First-principles data

Crystal & Symmetry & Case & Theory & Remark & Result & observed \\
\hline
MgCdSn2O4 & Cmmm & constrained to the MgCdZn2O4 lattice & vdW-DF-cx & - & theoretical energy gap 0.0 eV & - \\
Ta3Nb2CrC6 & P3m1 & - & rSCAN & - & magnetic moment 0.2 μB per atom & - \\
NbPt3 & I4/mmm & biaxially strained by +2.4% in the (001) plane, cell otherwise fixed & PBEsol & - & ⟨v_F⟩ 4.378 10⁵ m/s; strain-induced change in total energy 29.48 meV/atom; ⟨σ_∥⟩ (tension positive) 13.12 GPa & - \\
Na5CuO2Te & P4/mmm & +2.4% shear strain between [100] and [001] & r2SCAN & - & strain-induced change in total energy 0.374 meV/atom; shear stress σ_s 0.262 GPa & - \\
Al4GaSb5 & I-4 & - & HSE06 & - & theoretical minimum direct band gap 1.868 eV & Al0.8Ga0.2Sb (alloy, F-43m): band gap 1.49 eV (300 K, cast ingot, p-type 8.6e17 to 2.8e18 cm-3, optical) \\
C10H8Cl2CuI2N2 & P-1 & uniaxial strain ∥ [100]: +1.5%, transverse dimensions constant & PBEsol+DMFT & - & max. long-lived d moment (PM state) 0.702 μ_B; highest instantaneous on-site magnetic moment of the d electrons 0.857 μ_B & - \\
Co3Pt4Cu5 & P3m1 & -1.5% [11-20] uniaxial strain & HSE06 & - & DOS within ~0.4 eV of E_F 0.341 states/eV per atom; spin polarization around the Fermi energy -8.99 %; max. atomic spin moment m_s 2.316 μ_B & - \\
W7Ni & I4/mmm & on the lattice of Ta7Ni & r2SCAN & - & average distance from each atom to its closest neighbor 2.804 Å; average first-shell bond length around the W site 2.985 Å & - \\
C5H9NO3S & P1 & at 3 GPa & HSE06+D3(BJ) & - & volume 8 Å^3/atom & C5H9NO3S (P1) at ambient pressure: volume 9.70 Å³/atom (298 K, diffraction) \\
Ca2YS3 & P-3m1 & - & WC & - & DOS within ~0.2 eV of E_F 0.226 states/eV per atom & - \\
GaAlNSb & Cm & Cm ordered phase, 50% dissimilar pairs & PBEsol & doubtful: a label or description may not fit the structure that was computed & DOS within ~0.4 eV of E_F 0.252 states/eV per atom; energy relative to the Pmc21 ordering 17.30 meV/atom & - \\
MgNiSn2O6 & R3 & collinear AFM, moments changing sign from one (10-11) plane to the next & r²SCAN50 & - & volume 11 Å^3/atom & - \\
InGa4AlSb6 & Pmm2 & - & r²SCAN+D3(BJ) & - & theoretical minimum direct band gap 0.469 eV & - \\
C9Fe3O9Te2 & P-1 & at 0.5 GPa & B1WC & - & theoretical minimum direct band gap 2.860 eV & - \\
LaOs4As12 & Im-3 & pressurized to 3 GPa & r2SCAN & - & volume 18 Å^3/atom & - \\
LaAuSeSO8 & P3m1 & - & r2SCAN & doubtful & directionally averaged hole effective mass (harmonic mean) 5.694 m_0 & - \\
PtPdSi & Amm2 & - & r2SCAN & - & volume 14 Å^3/atom & - \\
CoNi5 & P2/m & ε_biax = +1.5% in the (100) plane & MEAM (force field) & - & volume 11 Å^3/atom & - \\
Cu7Tl & Fm-3m & - & GFN1-xTB (tight binding) & - & polycrystalline longitudinal sound velocity 3.051 km s⁻¹; v_t (polycrystal) 1.308 km s⁻¹; Debye temperature (elastic) 175.8 K & - \\
V2W4C3N3 & P3m1 & - & r2SCAN & - & DOS within ~0.4 eV of E_F 0.284 states/eV per atom; Voigt–Reuss–Hill shear modulus 249.5 GPa; Hill-averaged Young's modulus 610.5 GPa; elastic stiffness constant C11 687.5 GPa; elastic stiffness constant C12 195.4 GPa; elastic stiffness constant C13 176.8 GPa & - \\
1T-niobium disulphide & P-3m1 & - & r2SCAN & doubtful: it includes the strain energy of another functional's geometry & energy relative to the R3m phase 27.23 meV/atom & - \\
Pd3Si4 & R-3m & ε_biax = -1.2% in the (0001) plane & PET-MAD-S 1.6 (machine-learned potential) & - & strain-induced change in total energy 2.724 meV/atom; ⟨σ_∥⟩ (tension positive) -2.407 GPa & - \\
CClSb & I4mm & - & r²SCAN+D3(BJ) & doubtful & directionally averaged hole effective mass (harmonic mean) 1.235 m_0 & - \\
CdZn3S3Te & R3m & - & N12 & - & directionally averaged hole effective mass (harmonic mean) 0.357 m_0; Voigt–Reuss–Hill shear modulus 27.51 GPa; Hill-averaged Young's modulus 72.26 GPa; elastic stiffness constant C11 110.0 GPa; elastic stiffness constant C12 48.10 GPa & - \\
chalcopyrite zinc tin diarsenide & I-42d & ε_biax = -1.5% in the (001) plane & PBEsol & - & strain-induced change in total energy 3.378 meV/atom; ⟨σ_∥⟩ (tension positive) -1.410 GPa & - \\
C2H2N6O4 & P21/c & - & r²SCAN+D4 & - & theoretical energy gap 3.5 eV & - \\
SrPtSn & P213 & - & LDA & - & volume 27 Å^3/atom & SrPtSn (Pnma): volume 23.97 Å³/atom (diffraction) \\
H4GeNCl3 & R3 & - & r²SCAN+rVV10 & - & median photon energy of the optical transitions 7.484 eV & - \\
Ti2Ni4ZnAl & P-3m1 & -1.2% [1-100] uniaxial strain & optB86b-vdW & - & DOS within ~0.2 eV of E_F 0.804 states/eV per atom & - \\
WRu4Al3 & Cmmm & - & PET-MAD-S 1.6 (machine-learned potential) & - & Voigt–Reuss–Hill shear modulus 115.0 GPa; Hill-averaged Young's modulus 291.4 GPa; Voigt-Reuss-Hill Poisson ratio ν_VRH 0.267; polycrystalline longitudinal sound velocity 5.975 km s⁻¹; v_t (polycrystal) 3.371 km s⁻¹; Debye temperature (elastic) 466.4 K & - \\
Hf2CoRh & P4/mmm & - & r2SCAN & - & volume 16 Å^3/atom & - \\
germanium monoselenide (GeSe) & P63/mmc & biaxially strained by +2.4% in the (10-10) plane, cell otherwise fixed & HISS & - & theoretical energy gap 0.0 eV & unstrained GeSe (orthorhombic, Pnma): band gap 1.16 eV \\